[LDA] PbSn₄S₅ (R3̄m, rhombohedral) (remark: doubtful: it includes the strain energy of another functional's geometry): formation energy = -0.54 eV/atom
[PBEsol] B19 VPt (remark: without LO-TO splitting): top zone-centre optical mode = 266 1/cm
[LDA] ordered GeS₀.₅Se₁.₅ (P3̄m1, trigonal): theoretical band gap Eg = 0.00 eV
[HSE06] ordered Cd₀.₇₅Zn₀.₂₅O (P4̄3m, cubic), (110) biaxial strain, ε = +1%: theoretical band gap Eg = 1.20 eV; vs observed: unstrained Cd0.75Zn0.25O (alloy, Fm-3m): optical gap = 2.8 eV
[r2SCAN] MgZn₂F₆ (P3̄1m, trigonal) (remark: without LO-TO splitting): top zone-centre optical mode = 481 1/cm
[r2SCAN] SrGa₂Po₄ (I422, tetragonal): mean atomic volume = 36.0 Å^3/atom
[r2SCAN+rVV10] Si5C2Ge3 (Cm): mean atomic volume = 16.0 Å^3/atom
[PBEsol+DMFT] KAg₂RhF₆ (R3̄, rhombohedral) (remark: doubtful: the run may have ended in a false, metastable or unconverged electronic or spin state): maximum dynamically screened moment of a d shell in the paramagnetic state = 0.141 μB